Computed values

| crystal | space group | case | method | remark | atomic volume [Å³/atom] | lab value |
|---|---|---|---|---|---|---|
| HgCu2SiSe2Te2 | No. 5 | - | r2SCAN meta-GGA | - | 25.4 | - |
| Nb5Si3 (pentaniobium trisilicide) | No. 140 | - | r2SCAN meta-GGA | - | 16.1 | volume = 16.03 Å³/atom (diffraction) |
| NaNbO3 | Pm-3m | at 8 GPa | DFT (PBEsol) | - | 11.8 | NaNbO3 (Pm-3m) at ambient pressure: volume = 12.24 Å³/atom (diffraction) |
| 3R graphite (carbon) | - | at 4 GPa | vdW-DF3-opt1 | - | 8.1 | C (R-3m) at ambient pressure: volume = 8.74 Å³/atom (diffraction) |
| Mg4S2SeTe | No. 156 | +1% biaxial strain in the (0001) plane | MACE-MPA-0 (machine-learned potential) | - | 27.2 | - |
| Ta3NbFe4Co4Ga4 | P-43m | at 2 GPa | PET-OMat-S (machine-learned potential) | - | 12.9 | - |
| BiSe2 (bismuth diselenide) | No. 12 | -1.2% uniaxial strain along [010] | GFN1-xTB (tight binding) | - | 23.5 | - |
| InZn2Sb2 | No. 139 | +1.2% biaxial strain in the (110) plane | PET-MAD-S 1.6 (machine-learned potential) | - | 25.2 | - |
| Sn3Hg6In2Sr4Ge5 | No. 42 | - | DFT (PBEsol) | - | 25.7 | - |
| Sn3Ge3Si2 | No. 160 | - | DFT (PBEsol) | - | 26.2 | - |
| OsNaCsO4 | No. 82 | - | DFT (PBEsol) | - | 23.0 | - |
| cubic FeBaO3 | - | -1.2% uniaxial strain along [111] | optPBE-vdW | - | 12.3 | unstrained FeBaO3 (R3m): volume = 13.08 Å³/atom (293 K, diffraction) |
| ScV2B6 | P6/mmm | - | HSE12 | - | 8.2 | - |
| Ru2MoNb3 | No. 123 | - | rVV10 | - | 16.6 | - |
| IrFe6Hf | No. 123 | - | SevenNet-0 (machine-learned potential) | doubtful: it relaxed to a cell whose proportions differ from the given one's by over 8% | 13.0 | - |
| Al5Cu2 | No. 139 | - | SevenNet-0 (machine-learned potential) | doubtful: it relaxed to a cell whose proportions differ from the given one's by over 8% | 15.0 | - |
| BiAsSe | No. 62 | - | DFT (PBEsol) | - | 25.1 | - |
| CrBrI2 | Amm2 | - | optPBE-vdW | not the ground state | 34.9 | - |
| Ru2In3Pb | Fmmm | - | MACE-MPA-0 (machine-learned potential) | - | 22.3 | - |
| ZnTe | Pnma | - | r2SCAN meta-GGA | - | 30.9 | ZnTe (F-43m): volume = 28.08 Å³/atom (diffraction) |
| brookite titanium dioxide | - | - | DFT (PBEsol) | - | 10.7 | volume = 10.72 Å³/atom (diffraction) |
| TiZr4C2Se | No. 187 | - | r²SCAN+rVV10 | - | 16.9 | - |
| C6H16Cu2N2O12 | P-1 | at 1 GPa | r²SCAN+D3(BJ) | - | 8.5 | C6H16Cu2N2O12 (P-1) at ambient pressure: volume = 9.22 Å³/atom (293 K, diffraction) |
| SiS (silicon monosulfide) | No. 36 | - | DFT-LDA | - | 20.7 | - |
| RbCdSbCl6 | P312 | - | HSE06 hybrid DFT | - | 33.6 | - |
| Ru4WTi5 | No. 123 | at 2 GPa | DFT (PBEsol) | - | 14.3 | - |
| GaPbAg2La4 | No. 166 | - | BEEF-vdW | - | 29.6 | - |
| CH4N2S (thiourea) | No. 26 | - | HSE06+D3 | - | 10.9 | - |
| Be2Hg3S5 | No. 160 | -2% uniaxial strain along [0001] | r2SCAN meta-GGA | - | 21.0 | - |
| RhPbRbF6 | No. 216 | at 2 GPa | PET-OMat-S (machine-learned potential) | - | 15.0 | - |
| Pd3Rh | No. 47 | - | PET-OMat-S (machine-learned potential) | - | 15.0 | - |
| Mo3SnSSe7 | No. 156 | - | rVV10 | - | 22.2 | - |